Calculated properties

monoclinic Bi2Sn3In3Cu4 (#8) was studied in PBEsol, where its near-Fermi-level density of states (DOS, window half-width ≈ 0.4 eV) equals 0.382 states/eV per atom.
Within PBEsol+D3(BJ), the (010) surface of orthorhombic MgSrH4 (#36) (thickness t = 13.3 Å) (remark: doubtful: it includes the strain energy of another functional's geometry) is found to have a surface formation energy of 0.6 J/m².
The point defect Ga_Pt (6-fold site) in trigonal NiPt4La (#162) (1 of 24 replaced) was studied in HSE06, where its ΔE_sub equals -0.6 eV.
Within mBEEF, Al substituting for Mg in Ba2MgAg2 (P4/mbm) (1 in 6) is found to have a near-Fermi-level density of states (DOS, window half-width ≈ 0.4 eV) of 0.677 states/eV per atom.
Within r2SCAN, the point defect Na_In in bcc In (1 of 32 replaced) is found to have a unit cell dimension a of 3.765 Å, a doped-site bond distance d_avg, averaged over the 8 nearest neighbours of 3.366 Å and a ΔV_atom/V_atom of -0.115 %.
Within PBEsol, the point defect Hg_Ga in tetragonal AlGaBa (#129) (1 of 8 replaced) is found to have a ΔE_sub of 0.1 eV.
Within HSE06, the point defect Zn_Cu in trigonal Al3Cu2 (#164) (1 of 12 replaced) is found to have a ΔE_sub of 1.2 eV.
The (10-11) surface of YAlSi2 (P-3m1) (10.1 Å film) was studied in r2SCAN, where its mean NN distance equals 2.556 Å, its separation of the film's two opposite outermost atomic planes equals 9.556 Å and its shortest nearest-neighbor distance equals 2.365 Å.
Within PET-OMAD-S (machine-learned potential), a neutral In vacancy in Nb2Ru3In (P4/mmm) (24-atom cell, from the pure elements) is found to have an energy of formation of 1.5 eV.
The point defect C_Ge in chalcopyrite CdGeAs2 (#122) (1 of 8 replaced) was studied in B1WC (remark: doubtful: the run may have ended in a false, metastable or unconverged electronic or spin state), where its calculated largest energy gap near the Fermi level equals 0.204 eV and its calculated gap between the highest occupied and lowest unoccupied levels equals 0.204 eV. Experiment gives undoped CdGeAs2 (I-42d) a band gap of 0.57 eV.
triclinic Sb3AsN4O4 (#1) was studied in r2SCAN, where its hole eff. mass (directional harmonic avg.) equals 2.415 mₑ, its Voigt–Reuss–Hill shear modulus equals 13.52 GPa, its VRH-averaged elastic modulus E equals 34.80 GPa, its enthalpy of mixing ΔH_mix from the Cc end members SbNO and AsNO equals -0.831 meV atom⁻¹, its VRH Poisson's ratio equals 0.287 and its polycrystalline longitudinal sound velocity equals 3.302 km s⁻¹.
The neutral point defect P_S in rhombohedral Y8As3PS3 (#166) (30-atom host supercell) was studied in r2SCAN, where its near-Fermi-level density of states (DOS, window half-width ≈ 0.4 eV) equals 0.344 states/eV per atom.
The (110) surface of tetragonal Al5Ni3Pt2 (#123) (thickness t = 6.3 Å) was studied in optPBE-vdW, where its work function equals 4.9 eV.
monoclinic AgCsS3 (#15) was studied in HSE06, where its calculated band gap equals 2.5 eV.
HfPdAgIn (F-43m) was studied in PBEsol, where its heat of formation equals -0.4 eV per atom.
Within PBEsol, the (11-20) surface of KTlI2 (R-3m) (7.4 Å film) is found to have a surface formation energy of 0.2 J/m².
Within r2SCAN+SOC, monoclinic AlNiLa (#14) is found to have a near-Fermi-level density of states (DOS, window half-width ≈ 0.4 eV) of 0.520 states/eV per atom.
Within LDA, the point defect P_S (site 1 of 3) in wurtz-stannite CdAg2GeS4 (1 of 16 replaced) (remark: doubtful: the moment doesn't fit the electron count, so bands are partly filled on this k-mesh) is found to have a total spin moment ms of the cell of 0.855 μ_B and a max. atomic spin moment ms of 0.417 μ_B.
Within PET-OMAD-S (machine-learned potential), LaCuRhGe2 (I-4m2) is found to have a Voigt–Reuss–Hill shear modulus of 41.27 GPa, a VRH-averaged elastic modulus E of 109.8 GPa, a C11 of 153.4 GPa, a C12 of 79.02 GPa, a C13 of 87.15 GPa and a C33 of 158.5 GPa.
The (001) surface of orthorhombic TiGdO3 (thickness t = 5.3 Å) was studied in PBEsol, where its net magnetization equals 1.3 μ_B/atom.
Within r2SCAN, the (11-20) surface of rhombohedral HgAsP (#160) (thickness t = 5.1 Å) is found to have a surface formation energy of 0.3 J/m².
Within PBEsol, the (100) surface of HgSe (Pmmn) (10.8 Å film) is found to have a mean NN distance of 2.614 Å, a separation of the film's two opposite outermost atomic planes of 9.081 Å and a shortest nearest-neighbor distance of 2.554 Å.
trigonal PdIr5 (#164) was studied in r2SCAN, where its average volume per atom equals 14 A^3/atom.
Within r2SCAN, orthorhombic In2Pd5Ge (#55) is found to have a near-Fermi-level density of states (DOS, window half-width ≈ 0.4 eV) of 0.352 states/eV per atom.